beta-tin-type InSb (space group I-4m2) by DFT-PBE -> bulk elastic modulus 46 GPa [experiment: InSb (zincblende, F-43m): bulk modulus = 47 GPa]
NaCl-type SnAs by AM05 -> bulk elastic modulus 72 GPa
trigonal Sr3Hf2NbO9 (space group P-3m1) by SevenNet-0 (machine-learned potential) -> bulk elastic modulus 157 GPa
tetragonal CrMnS2 (space group P4/mmm) by SevenNet-l3i5 (machine-learned potential) -> bulk elastic modulus 76 GPa
Ga5InN6 (space group P4/mmm) by DFT-PBEsol -> bulk elastic modulus 211 GPa
CsRbSnCl6 (space group F-43m) by PET-OMat-S (machine-learned potential) -> bulk elastic modulus 9 GPa
NbW (space group Pm-3m) by DFT-PBEsol -> bulk elastic modulus 251 GPa
trigonal Sn3BrI5 (space group P3m1) by rVV10 -> bulk elastic modulus 17 GPa
cubic FeCo3 (space group Pm-3m) by PET-OMat-S (machine-learned potential) -> bulk elastic modulus 183 GPa
rock-salt ScN (space group Fm-3m), on the lattice of HfN by AM05 -> bulk elastic modulus 205 GPa [experiment: ScN (Fm-3m): bulk modulus = 221 GPa (powder, synchrotron XRD in a diamond anvil cell to 53.9 GPa)]
rhombohedral Cd2Hg2S3Se (space group R3m) by MACE-MPA-0 (machine-learned potential) -> bulk elastic modulus 46 GPa
monoclinic Mn2Fe3Ni5 (space group P2/m) by MACE-MPA-0 (machine-learned potential) -> bulk elastic modulus 153 GPa
orthorhombic In3AlSb4 (space group Pmm2) by r2SCAN+D3(BJ) -> bulk elastic modulus 49 GPa
trigonal CdHg5S3Te3 (space group P3m1) by Stillinger-Weber (force field) -> bulk elastic modulus 51 GPa
trigonal WMoAl10 (space group P312) by PET-OMat-S (machine-learned potential) -> bulk elastic modulus 143 GPa
NaLiLa2Hf4O12 (space group P1) by MACE-MPA-0 (machine-learned potential) -> bulk elastic modulus 145 GPa
triclinic Ga6P3As2Sb (space group P1) by MACE-MPA-0+D3(BJ) (machine-learned potential) -> bulk elastic modulus 76 GPa
rhombohedral ZnSiN2 (space group R3m) by PBE+D3(BJ) -> bulk elastic modulus 180 GPa
tetragonal PbSnO2 (space group P4mm) by DFT (LDA) -> bulk elastic modulus 43 GPa
tetragonal Bi2O2Te (space group I4/mmm), on the lattice of Bi2O2Se by DFT-PBEsol -> bulk elastic modulus 119 GPa
WZ AlAs by PBE+D3(BJ) -> bulk elastic modulus 73 GPa [experiment: AlAs (zincblende, F-43m): bulk modulus = 74.4 GPa]
trigonal Al2NP (space group P3m1) by MACE-MPA-0+D3(BJ) (machine-learned potential) -> bulk elastic modulus 124 GPa
tetragonal NbAs (space group I41md), on the lattice of NbP by DFT-PBEsol -> bulk elastic modulus 268 GPa [experiment: NbAs (tetragonal, I41md): bulk modulus = 180 GPa (high-pressure XRD)]
cubic GdNiBi (space group F-43m) by DFT-r2SCAN -> bulk elastic modulus 83 GPa